| formula | symmetry | system | observed | functional | bulk modulus [GPa] |
|---|---|---|---|---|---|
| Cd3Zn2S3Te2 | I-4m2 | - | - | PBEsol | 57 |
| MnFeCo2Si2 | Pmc2_1 | - | - | MACE-MPA-0 (machine-learned potential) | 141 |
| TaPt2Ni | Pmmn | - | - | r2SCAN | 271 |
| Li9NO3 | Pm-3m | - | - | MACE-MPA-0+D3(BJ) (machine-learned potential) | 99 |
| CsPo | P6_3/mmc | - | - | PET-MAD-S 1.6 (machine-learned potential) | 13 |
| TaRu4Al3 | P4/mmm | - | - | PBEsol | 238 |
| W4IrRhAl6 | P-3m1 | - | - | PET-OMAD-S (machine-learned potential) | 211 |
| CaScAg2Ge2 | P-3m1 | - | - | MACE-MPA-0 (machine-learned potential) | 64 |
| TiPdZn6 | C2/m | - | - | PET-OMAD-S (machine-learned potential) | 115 |
| TaV3Ir2Co4 | Pmc2_1 | - | - | SevenNet-0 (machine-learned potential) | 230 |
| AgAl3P2Se2 | P-4m2 | - | - | PET-OMat-S (machine-learned potential) | 64 |
| Tl3CdBi | P2_1/m | - | - | PBEsol | 38 |
| ZnY2SiN4 | I-42m | on the lattice of ZnY2GeN4 | - | SevenNet-0 (machine-learned potential) | 112 |
| δ-WN | - | - | bulk modulus = 383 GPa | PET-OMAD-S (machine-learned potential) | 360 |
| TiCoGe | P6_3/mmc | - | - | PBEsol | 183 |
| MgZn7S8 | I-42m | - | - | PET-OMat-S+D3(BJ) (machine-learned potential) | 74 |